When OsGe [P213] (+0.8% biaxial strain parallel to (111)) is calculated with DFT-PBEsol, the lowest optical phonon at the zone centre (negative if imaginary) is 94.24 cm⁻¹.
When V2ZnO6 [C2] (ε_[001] = +1%, uniaxial) is calculated with PET-OMat-S (machine-learned potential), the volume is 15 Å³ per atom. As measured, unstrained V2ZnO6 (C2) has a volume of 11.07 Å³/atom (diffraction).
When TaTiC2 [Pmmn] (under +3% shear between [001] and [100]) is calculated with DFT (r2SCAN), the mean distance to the nearest neighbour is 2.148 Å, the shortest distance from Ta to its first shell of neighbours is 2.162 Å and the longest distance from Ta to its first shell of neighbours is 2.255 Å.
When TaBiO4 [Cmmm] is calculated with DFT-PBEsol, the volume is 14 Å³ per atom. Experimentally, TaBiO4 (Pnna) has a volume of 13.72 Å³/atom (diffraction).
When WNi [P4/mmm] is calculated with PET-OMat-S (machine-learned potential), the elastic constant C44 is 147.9 GPa.
We ran DFT-PBE on ZnPtLa2Ge2 [P-6m2] (cell parameters taken from La2PtCdGe2) and found that its density of states within about 0.2 eV of the Fermi level is 0.527 states/eV per atom.
When ZnCd2STe2 [Imm2] (+2% equibiaxial strain in (001), other strain components zero) is calculated with GLLB-SC, the computed smallest direct gap is 1.434 eV.
When ordered Ta0.5Nb0.5Cr2 [F-43m] (-1% biaxial strain parallel to (001)) is calculated with DFT-PBEsol, the density is 9.998 g/cm³, the mean distance to the nearest neighbour is 2.541 Å, the shortest distance from Nb to its first shell of neighbours is 2.821 Å, the longest distance from Nb to its first shell of neighbours is 2.962 Å and the strain normal to the (001) plane is 1.212 %.
We ran DFT-PBE on Ni2CoCrB4 [Pm] (-1.5% biaxial strain parallel to (001)) and found that its volume is 8 Å³ per atom.
We ran DFT (LDA) on α-PbCsI3 [Pm-3m] and found that its mean electron effective mass is 0.12 electron masses.
We ran DFT (LDA) on wurtzite LiBr (ε_[1-100] = -1.5%, uniaxial) and found that its computed smallest direct gap is 4.665 eV. Experiment gives unstrained LiBr (NaCl structure, Fm-3m) a band gap of 7.6 eV.
When layered CoLiO2 [R-3m] is calculated with r2SCANh, the computed smallest direct gap is 3.442 eV.